Computed values

Cs<sub>2</sub>SnI<sub>3</sub>Br (I4mm) by LDA -> E<sub>f</sub> -1.46 eV/atom
Cd<sub>5</sub>ZnS<sub>4</sub>Se<sub>2</sub> (Pmm2) by r2SCAN -> directional harmonic mean hole mass ⟨1/m<sub>h</sub>*⟩⁻¹ 0.334 mₑ
ordered Sc<sub>0.25</sub>Ga<sub>0.25</sub>Al<sub>0.5</sub>N (Pmm2) by PBEsol -> minimum optical phonon frequency ω<sub>min</sub> at the Γ point (imaginary modes negative) 149.3 cm-1, mean electronic dielectric constant ε<sub>∞</sub> 5.663, polarization-averaged long-wavelength refractive index 2.380
infinite-layer SrCuO<sub>2</sub> (P4/mmm) by PBEsol -> DOS near E<sub>F</sub> (about ±0.2 eV) 0.180 states/eV per atom, mean Fermi velocity ⟨v<sub>F</sub>⟩ 6.701 10⁵ m/s
Rb3AuCl2 (I4/mmm) by HSE06 -> mass per unit volume 3.659 g/cm^3, average nearest-neighbor distance 3.335 Å, a-axis lattice constant 4.823 Å, lattice parameter c 20.45 Å, average Cl-site bond length (6 nearest neighbors) 3.394 Å
L11 CuNi (R-3m) by EAM (force field) -> highest zone-center phonon frequency of the computed cell 306.4 cm-1
HfVGe<sub>2</sub> (Imm2) by PBEsol -> intrinsic resistivity at 300 K 105.7 micro-ohm cm
Sn<sub>3</sub>SSe<sub>5</sub> (P3m1) by GLLB-SC -> calculated E<sub>g</sub>^dir 1.646 eV [experiment: Sn3SSe5 (alloy, P-3m1): optical gap 1.41 eV (300 K, piezoreflectance)]
MoTaAlC (P-6m2) by HSEsol -> DOS near E<sub>F</sub> (about ±0.2 eV) 0.312 states/eV per atom
L10 AuCu, -2.4% [001] uniaxial strain by r2SCAN -> minimum optical phonon frequency ω<sub>min</sub> at the Γ point (imaginary modes negative) 143.4 cm-1
CuRh3 (I4/mmm) by PBEsol -> volume per atom 13.0 A^3/atom
B<sub>3</sub>N<sub>2</sub>Sb (P3m1) by RPA@r2SCAN -> E<sub>f</sub> 0.09 eV/atom
Nb<sub>2</sub>Fe<sub>3</sub>Co (R-3m) by AM05 -> total magnetic moment per atom 0.41 μ_B/atom
MgGeSb<sub>2</sub> (I-42d) by r2SCAN -> volume per atom 31.4 A^3/atom
post-perovskite calcium tin oxide, uniaxial [100] strain of +2%, laterally clamped by rigid-ion Morse (force field) -> elastic strain energy 5.042 meV atom⁻¹, tension-positive uniaxial stress 6.513 GPa
Ta6CN5 (R32) by HSE06 -> E<sub>f</sub> -1.14 eV/atom